Simulation summary

compound & symmetry & case & measured & functional & volume [A^3/atom] \\
\hline
Ti$_2$WB$_6$ & R-3m, no. 166 & - & - & AM05 & 8.4 \\
LuSF & P4/nmm, no. 129 & - & LuSF (R-3m): volume = 18.72 Å³/atom (diffraction) & GAM & 16.2 \\
Ba$_3$Sc$_2$ZrO$_9$ & P-3m1, no. 164 & (11-20)-plane biaxial strain: +1.5% & - & DFT (r2SCAN) & 15.0 \\
In$_5$AlP$_6$ & P3m1, no. 156 & - & - & HISS & 24.3 \\
rutile stannic oxide & P4$_2$/mnm, no. 136 & - & volume = 11.91 Å³/atom (diffraction) & DFT-PBEsol & 12.2 \\
YGe & P2$_1$/m, no. 11 & - & - & hybrid DFT (HSE06) & 22.6 \\
In5NP4 & R3m & - & - & r²SCAN+SOC & 23.6 \\
La3As2Te & Immm & - & - & SevenNet-0 (machine-learned potential) & 31.0 \\
double perovskite Ba$_2$ScSbO$_6$ & - & - & - & B3PW91 & 13.9 \\
HfTi$_5$C$_3$ & P31m, no. 157 & - & - & HSEsol & 13.4 \\
In$_2$SSe$_2$ & Cm, no. 8 & - & - & DFT-PBEsol & 27.7 \\
LaRu2Ga3 & P6/mmm & - & - & DFT-PBEsol & 17.5 \\
VFeSb & F-43m, no. 216 & - & - & WC & 15.7 \\
NbIn$_2$ & P4/mmm, no. 123 & - & - & TM & 21.1 \\
beta-divanadium nitride & - & - & - & DFT (r2SCAN) & 10.3 \\
InAu$_2$Sb & Pm, no. 6 & -1.5% [010] uniaxial strain & - & MACE-MPA-0 (machine-learned potential) & 22.7 \\
NiAs-type PtSn & - & - & volume = 19.78 Å³/atom (diffraction) & LAK & 21.1 \\
Sn3SiO8 & Cmmm & - & - & LAK & 11.0 \\
La4Cu3Ge & Pmm2 & +1.6% biaxial strain in the (001) plane & - & PET-MAD-S 1.6 (machine-learned potential) & 25.5 \\
Pt$_3$Au$_2$ & P-3m1, no. 164 & (11-20)-plane biaxial strain: +1% & - & hybrid DFT (HSE06) & 16.2 \\
Sn5GeS2Se2Te2 & Cm & - & - & optB88-vdW & 29.7 \\
K$_2$CuAs & Cmcm, no. 63 & - & - & DFT-PBEsol & 27.0 \\
Pb4S2SeTe & Cm & - & - & DFT (r2SCAN) & 29.3 \\
ZnHgIn$_2$F$_{10}$ & P-1, no. 2 & - & - & DFT-PBEsol & 14.8 \\